According to GGA-PBEsol, LaCoGe3 in I4mm has a cell volume per atom of 18.1 Å³ per atom. In experiments on it, the volume is 18.67 Å³/atom (diffraction).

According to PET-MAD-S 1.6 (machine-learned potential), tetragonal Na2CdSiSe4 in I-42m has a cell volume per atom of 28.0 Å³ per atom.

At the GGA-PBEsol level, tetragonal Pb4SeSTe2 in I-4 shows a cell volume per atom of 41.4 Å³ per atom.

At the rSCAN level, hexagonal Be3N2 in P63/mmc (-1.5% equibiaxial strain in (0001)) shows a cell volume per atom of 6.6 Å³ per atom. Measurements on unstrained Be3N2 (Ia-3) find a volume of 6.75 Å³/atom (diffraction).